Simulation summary

AlB2-type CrB2, +1% strain along the [0001] axis, no transverse cell relaxation
functional: LAK
calculated band gap: 0.00 eV
expt.: unstrained CrB2 (P6/mmm): band gap 0 eV (a metal, no gap)

Pt2AgAuGa4 [Pm, monoclinic], -1% (010) biaxial strain
functional: HISS+SOC
calculated band gap: 0.00 eV